Computed values

| Compound | Space group | Case | Method | Remark | Result | observed |
|---|---|---|---|---|---|---|
| Mg3ZnCd2S3Se3 | Cm | - | HSE06 | - | density ρ 3.886 g/cm^3; average nearest-neighbor distance ⟨dNN⟩ 2.468 angstrom; unit-cell edge length a 15.23 angstrom; b 4.128 angstrom; length of lattice vector c 9.800 angstrom; angle β between the conventional lattice vectors a and c 105.0 degrees | - |
| tetragonal AgTaO3 (100) surface | - | 11.0 Å slab | r2SCAN | - | electron affinity χ 3.69 eV | - |
| CrB-type ZrSi | - | Hf_Zr, 1 in every 12 substituted | optB88-vdW | - | N(E) within ~0.4 eV of EF 0.338 states/eV per atom | - |
| AgCu2Zn3 intermetallic | P4/mmm | neutral Ag_Zn (14-fold site), simulation box of 24 atoms | HSE06 | doubtful | N(E) within ~0.4 eV of EF 0.200 states/eV per atom | - |
| UAu2Al2 intermetallic | Cmme | (110) face, 4.3 Å slab | HSE06 | not the ground state | computed band gap Eg 0.00 eV | - |
| cesium telluride CsTe | Pbam | Se_Te, 1 in every 16 substituted | PBEsol | - | computed widest gap in the density of states around EF 1.033 eV; computed energy gap between occupied and unoccupied states 1.033 eV | - |
| Fe2Al intermetallic | - | (0001) slab, parent-cubic {111} orientation, thickness of about 10 Å, with replacement of the outermost iron by chromium | PBEsol | - | net magnetic moment μ 1.55 μ_B/atom | - |
| zirconium titanium carbide Zr5TiC6 | C2/m | (100) face, 6.9 Å slab | HSE06 | - | computed band gap Eg 0.00 eV | - |
| CaCu4In8 intermetallic | C2/m | neutral Vac_In (site 1 of 4), 26-atom cell, chemical potentials of the pure elements | PBEsol | - | defect formation enthalpy ΔHf 0.37 eV | - |
| BaGeOsO6 | P312 | - | r2SCAN | - | unit-cell edge length a 5.164 angstrom; length of lattice vector c 5.622 angstrom | - |
| Hf2TaIr intermetallic | P4/mmm | (110) face, 9.2 Å slab | HSE06 | - | N(E) within ~0.2 eV of EF 0.647 states/eV per atom | - |
| zirconium nitride Zr4N3 | C2/m | neutral H_i, in the zirconium-rich limit, using a cell of 42 atoms | r2SCAN | - | defect formation enthalpy ΔHf -0.56 eV | - |
| braggite PdPt3S4 | - | neutral Vac_Pt (site 1 of 2), 32-atom cell, chemical potentials of the pure elements | N12 | - | defect formation enthalpy ΔHf 1.92 eV | - |
| barium tungsten oxide Ba3W2O9 | R-3c | Ir_W, 1 in every 4 substituted | HSE06 | - | computed energy gap between occupied and unoccupied states 2.537 eV; total magnetization of the cell 3 Bohr magnetons; highest spin magnetic moment among all atomic sites 1.497 Bohr magnetons | - |
| Sn3Te2S2 | C2/m | - | rev-vdW-DF2 | - | minimum optical phonon frequency ω_min at the Γ point (imaginary modes negative) 37.66 cm⁻¹ | - |
| NaAgC2 | P4/mmm | neutral Ag-on-Na antisite, 32-atom cell, from the pure elements | PET-OMat-S (machine-learned potential) | - | defect formation enthalpy ΔHf 2.23 eV | - |
| barium palladium selenide BaPdSe2 | Cmcm | - | optPBE-vdW | - | bulk modulus 37 GPa | - |
| zirconium oxide ZrO2 | Pca2_1 | Ca_Zr, 1 in every 8 substituted | DD-r2SCANH | - | computed widest gap in the density of states around EF 3.143 eV; computed energy gap between occupied and unoccupied states 2.387 eV; total magnetization of the cell 2 Bohr magnetons; highest spin magnetic moment among all atomic sites 0.658 Bohr magnetons | ZrO2 (phase not stated): band gap 5.8 eV (gate oxide) |
| ZrNi2 intermetallic | I4/mmm | - | PET-OMat-S (machine-learned potential) | - | volume 14.5 Å^3/atom | ZrNi2 (Fd-3m): volume 13.78 Å³/atom (diffraction) |
| Rb2K2OBr2 | I4/mmm | neutral K_i, simulation box of 35 atoms | r2SCAN | doubtful | total magnetization of the cell 0.489 Bohr magnetons; highest spin magnetic moment among all atomic sites 0.019 Bohr magnetons | - |
| manganese nitride Mn3N2 | R-3c | (0001) face, 9.1 Å slab | r2SCAN+rVV10 | - | computed band gap Eg 0.00 eV | - |
| Chevrel phase CaMo6S8 | - | B_S (next to 1 Ca and 3 Mo), 1 in every 16 substituted | GFN1-xTB (tight binding) | - | N(E) within ~0.4 eV of EF 0.667 states/eV per atom | - |
| Ta3Sn intermetallic | Pm-3n | Cd_Sn, 12.5% Cd doping | PBEsol | - | N(E) within ~0.4 eV of EF 1.044 states/eV per atom | - |
| Mg3La intermetallic | P6_3/mmc | (0001) face, 5.2 Å slab | r2SCAN | - | E_vac − EF 3.34 eV | - |
| PtIn5 intermetallic | I4/mcm | neutral Vac_In (10-fold site), in the platinum-rich limit, using a cell of 24 atoms | HSE06 | doubtful: it includes the strain energy of another functional's geometry | defect formation enthalpy ΔHf 0.16 eV | - |
| MgSc2Pd4Sn intermetallic | R-3m | (11-20) face, 4.6 Å slab | r2SCAN | - | average nearest-neighbor distance ⟨dNN⟩ 2.643 angstrom; separation of the film's two opposite outermost atomic planes 2.543 angstrom; separation of the closest pair of atoms 2.599 angstrom | - |
| titanium tungsten aluminum carbide Ti3WAl2C2 | P3m1 | Mo_Ti (site 2 of 3), 1 in every 12 substituted | HSE06 | - | N(E) within ~0.4 eV of EF 0.322 states/eV per atom | - |
| KNa2PO3S | Cm | neutral S_P, 32-atom cell, chemical potentials of the pure elements | HSE06 | - | defect formation enthalpy ΔHf 5.06 eV | - |
| A15 Mo3Sn | Pm-3n | La substituting for Mo, 4.17% La | r2SCAN+D3(BJ)-ATM | - | N(E) within ~0.4 eV of EF 0.556 states/eV per atom | - |
| Ca2SnTe3 | P-3m1 | - | PET-OMat-S (machine-learned potential) | without LO-TO splitting | top zone-centre optical mode 209 cm⁻¹ | - |
| La4SnSbSe2 | P2/m | neutral Sb_Se (site 1 of 2), 32-atom cell, chemical potentials of the pure elements | r2SCAN+D3(BJ) | doubtful: it includes the strain energy of another functional's geometry | defect formation enthalpy ΔHf 1.63 eV | - |
| thortveitite-type Sc2Ge2O7 | - | Sn_Sc, 1 in every 6 substituted | revPBE0 | - | computed widest gap in the density of states around EF 2.904 eV; computed energy gap between occupied and unoccupied states 1.783 eV; total magnetization of the cell 1 Bohr magnetons; highest spin magnetic moment among all atomic sites 0.252 Bohr magnetons | - |